| compound | space group | system | expt. | functional | result |
|---|---|---|---|---|---|
| Al₂F₈Hf | C2/m | - | - | r2SCAN | hole mass (harmonic mean over directions) 2.224 m_e |
| ordered Zr₀.₅Hf₀.₅O₂ | Pmmm | - | - | r2SCAN | calculated smallest direct gap 4.117 eV |
| In₅Ru₆Sn | Cmmm | +1% biaxial strain in the (001) plane | - | MACE-MPA-0 (machine-learned potential) | volume 17.1 Å³ per atom |
| AlB2-type B₂Ti | - | - | bulk modulus 260 GPa (powder, high-pressure X-ray diffraction) | HSE06 | bulk modulus 274 GPa |